{"compound": "YTh3Cr8Al6C6", "space_group": "Cm", "system": "double counting: fixed, bands: pbesol, kelvin: 600", "method": "PBEsol+DMFT at 600 K with a fixed double counting, paramagnetic", "DMFT gap in the paramagnetic phase [eV]": 0.0, "ratio of the DMFT effective mass to the band mass": 1.80, "electronic specific heat coefficient γ per formula unit from dynamical mean-field theory [mJ/(mol K²)]": 98.0, "maximum persistent local magnetic moment along one axis in the paramagnetic state (DMFT) [μB]": 0.84, "largest unscreened (instantaneous) local moment along one axis within DMFT [μB]": 2.18}
{"compound": "Co8Ge", "space_group": "I4/mmm", "system": "double counting: fixed, bands: pbesol, kelvin: 600", "method": "PBEsol+DMFT at 600 K with a fixed double counting, paramagnetic", "DMFT gap in the paramagnetic phase [eV]": 0.0, "ratio of the DMFT effective mass to the band mass": 2.13, "electronic specific heat coefficient γ per formula unit from dynamical mean-field theory [mJ/(mol K²)]": 141.9, "maximum persistent local magnetic moment along one axis in the paramagnetic state (DMFT) [μB]": 0.72, "largest unscreened (instantaneous) local moment along one axis within DMFT [μB]": 1.59}
{"compound": "Ti2O3", "space_group": "C2/c", "system": "u: 7.0, double counting: following, bands: r2scan, kelvin: 600", "method": "r²SCAN+DMFT at 600 K with U = 7 eV, paramagnetic", "DMFT gap in the paramagnetic phase [eV]": 0.0, "maximum persistent local magnetic moment along one axis in the paramagnetic state (DMFT) [μB]": 0.32, "largest unscreened (instantaneous) local moment along one axis within DMFT [μB]": 1.31, "experiment": "Ti2O3 (corundum, R-3c): band gap = 0.1 eV (earlier experiment)"}
{"compound": "Zr4Co2In4Sn", "space_group": "P2/m", "method": "r²SCAN+DMFT at 600 K with a fixed double counting, paramagnetic", "DMFT gap in the paramagnetic phase [eV]": 0.0, "ratio of the DMFT effective mass to the band mass": 1.13, "electronic specific heat coefficient γ per formula unit from dynamical mean-field theory [mJ/(mol K²)]": 12.1, "largest unscreened (instantaneous) local moment along one axis within DMFT [μB]": 1.42, "maximum persistent local magnetic moment along one axis in the paramagnetic state (DMFT) [μB]": 0.16}
{"compound": "Na4HgPdO3", "space_group": "P4/mmm", "system": "double counting: following, bands: pbesol, kelvin: 600", "method": "PBEsol+DMFT at 600 K, paramagnetic", "DMFT gap in the paramagnetic phase [eV]": 0.0, "ratio of the DMFT effective mass to the band mass": 1.04, "electronic specific heat coefficient γ per formula unit from dynamical mean-field theory [mJ/(mol K²)]": 12.9, "maximum persistent local magnetic moment along one axis in the paramagnetic state (DMFT) [μB]": 0.11, "largest unscreened (instantaneous) local moment along one axis within DMFT [μB]": 0.88}
{"compound": "Ti3Mn", "space_group": "Fm-3m", "system": "double counting: fixed, bands: pbesol, kelvin: 600", "method": "PBEsol+DMFT at 600 K with a fixed double counting, paramagnetic", "DMFT gap in the paramagnetic phase [eV]": 0.0, "ratio of the DMFT effective mass to the band mass": 1.47, "electronic specific heat coefficient γ per formula unit from dynamical mean-field theory [mJ/(mol K²)]": 31.6, "maximum persistent local magnetic moment along one axis in the paramagnetic state (DMFT) [μB]": 0.97, "largest unscreened (instantaneous) local moment along one axis within DMFT [μB]": 2.38}
{"compound": "MnNb15O11", "space_group": "P4/mmm", "system": "double counting: following, bands: pbesol, kelvin: 600", "method": "PBEsol+DMFT at 600 K, paramagnetic", "DMFT gap in the paramagnetic phase [eV]": 0.0, "long-time μ_loc (DMFT) [μB]": 3.47, "instantaneous local moment (DFT+DMFT) [μB]": 3.75}
{"compound": "Fe3Ru4Al8", "space_group": "R-3m", "system": "double counting: fixed, bands: r2scan, kelvin: 600", "method": "r²SCAN+DMFT at 600 K with a fixed double counting, paramagnetic", "DMFT gap in the paramagnetic phase [eV]": 0.0, "maximum persistent local magnetic moment along one axis in the paramagnetic state (DMFT) [μB]": 1.09, "largest unscreened (instantaneous) local moment along one axis within DMFT [μB]": 1.91}
{"compound": "MgZrCo4", "space_group": "F-43m", "system": "double counting: fixed, bands: pbesol, kelvin: 600", "method": "PBEsol+DMFT at 600 K with a fixed double counting, paramagnetic", "DMFT gap in the paramagnetic phase [eV]": 0.0, "ratio of the DMFT effective mass to the band mass": 1.58, "electronic specific heat coefficient γ per formula unit from dynamical mean-field theory [mJ/(mol K²)]": 28.5, "maximum persistent local magnetic moment along one axis in the paramagnetic state (DMFT) [μB]": 0.34, "largest unscreened (instantaneous) local moment along one axis within DMFT [μB]": 1.46}
{"compound": "hollandite-type KCr4O8", "system": "double counting: following, bands: r2scan, kelvin: 600", "method": "r²SCAN+DMFT at 600 K, paramagnetic", "DMFT gap in the paramagnetic phase [eV]": 0.0, "long-time μ_loc (DMFT) [μB]": 2.15, "instantaneous local moment (DFT+DMFT) [μB]": 2.49}
{"compound": "Ti3VRu4Os4Ge4", "space_group": "P-43m", "system": "double counting: fixed, bands: r2scan, kelvin: 600", "method": "r²SCAN+DMFT at 600 K with a fixed double counting, paramagnetic", "DMFT gap in the paramagnetic phase [eV]": 0.0, "maximum persistent local magnetic moment along one axis in the paramagnetic state (DMFT) [μB]": 0.86, "largest unscreened (instantaneous) local moment along one axis within DMFT [μB]": 1.88}
{"compound": "Fe3CoSb4", "space_group": "P2/m", "system": "double counting: fixed, kelvin: 600", "method": "r²SCAN+DMFT at 600 K with a fixed double counting, paramagnetic", "DMFT gap in the paramagnetic phase [eV]": 0.0}